DFT results

Crystal & Symmetry & System & experimental value & Theory & Remark & V/N [Å^3/atom] \\
\hline
chalcopyrite zinc germanium arsenide & - & biaxially strained by +3% in the (001) plane & unstrained ZnGeAs2 (I-42d): volume = 22.40 Å³/atom (diffraction) & r2SCAN & - & 23.2 \\
TiTaW & Imma & -2.4% uniaxial strain along [001] & - & PBEsol & - & 16.5 \\
In4TeSeS2 & P3m1, trigonal & -1.5% equibiaxial strain in (0001) & - & MACE-MPA-0+D3(BJ) (machine-learned potential) & - & 29.2 \\
MgCd2Zn2Te5 & Imm2 & - & - & PET-OMAD-S (machine-learned potential) & - & 31.5 \\
rhombohedral Cs$_2$CdSe$_2$O$_6$ & R$\bar{3}$m & - & volume = 18.52 Å³/atom (298 K, diffraction) & MACE-MPA-0 (machine-learned potential) & - & 19.8 \\
cubic ordered In$_{0.75}$Ga$_{0.25}$P & P$\bar{4}$3m & - & - & revPBE+D3(BJ) & - & 23.9 \\
trigonal Nb$_2$W$_2$Se$_5$Te$_3$ & P3m1 & biaxially strained by -0.5% in the (0001) plane & - & rev-vdW-DF2 & - & 22.8 \\
trigonal LaYO$_3$ (lanthanum yttrium oxide) & P3m1 & biaxially strained by +0.75% in the (10$\bar{1}$0) plane & - & PBE & - & 15.3 \\
Sn2GeSiO8 & Cmm2 & - & - & PBEsol & - & 10.3 \\
TiO2 & P3221 & - & TiO2 (P42/mnm): volume = 10.41 Å³/atom (diffraction) & rigid-ion Morse (force field) & - & 19.2 \\
CuNiF4 & Cmmm & -1.5% uniaxial strain along [100] & - & PBE & doubtful & 11.6 \\
ScOs2 & P63/mmc & +1.5% uniaxial strain along [1-100] & - & PBE & - & 16.8 \\
rhombohedral ScGaO$_3$ & R$\bar{3}$ & - & - & PBEsol & - & 10.7 \\
W2MoSi6 & C222 & +1% biaxial strain in the (001) plane & - & rev-vdW-DF2 & - & 13.7 \\
CsCl-type cobalt monosilicide & Pm$\bar{3}$m & - & - & PBEsol & - & 10.4 \\
orthorhombic EuZnSi & Immm & - & EuZnSi (P63/mmc): volume = 23.02 Å³/atom (diffraction) & PET-OMat-S (machine-learned potential) & - & 22.1 \\
trigonal Ti$_4$Al$_2$CN & P$\bar{3}$m1 & under 2.5 GPa & - & PET-OMat-S (machine-learned potential) & - & 13.4 \\
cubic PbCr$_3$O$_4$F$_6$ & Fm$\bar{3}$m & - & - & PBE+U & - & 10.4 \\
orthorhombic NiB (nickel monoboride) & Pnma & - & NiB (Cmcm): volume = 8.02 Å³/atom (diffraction) & PET-OMat-S (machine-learned potential) & - & 8.0 \\
monoclinic Hg$_3$ZnS$_2$Se$_2$ & Cm & - & - & MACE-MPA-0 (machine-learned potential) & - & 27.2 \\
NaNbSe2 & P63/mmc & +1.2% biaxial strain in the (0001) plane & unstrained NaNbSe2 (P63/mmc): volume = 20.10 Å³/atom (diffraction) & PBEsol & - & 20.2 \\
cubic Mg$_3$Sb & Pm$\bar{3}$m & - & - & PBEsol & - & 22.3 \\
orthorhombic W$_3$Ge$_2$Si$_4$ & Fmm2 & biaxially strained by -1.6% in the (010) plane & - & r2SCAN & - & 13.6 \\
tetragonal Ni$_6$MgAlC$_2$ & P4/mmm & under 10 GPa & - & PBE & - & 10.4 \\
trigonal GaB$_2$Al$_3$P$_6$ & P31m & - & - & PBEsol & - & 17.1 \\
BaSrZrSnO6 & P4/mmm & - & - & rigid-ion Morse (force field) & - & 14.2 \\
trigonal Zn$_4$S$_2$SeTe & P3m1 & P3m1 atomic arrangement with 30% mixed pairs & - & PET-OMat-S (machine-learned potential) & - & 23.3 \\
monoclinic Lu$_4$AlNbO$_{10}$ & Cc & biaxially strained by +4.5% in the (001) plane & - & PBE & - & 15.4 \\
Sb3B4N7 & Cm & at 2 GPa & - & rVV10 & - & 12.2 \\
orthorhombic LiNi$_3$Cu$_3$Sn & Amm2 & - & - & r2SCAN & - & 12.3 \\
tetragonal Ga$_2$BC$_2$ & I4/mmm & - & - & PBEsol & - & 10.9 \\
BaLaFe2O6 & R32 & - & - & PBEsol & - & 11.5 \\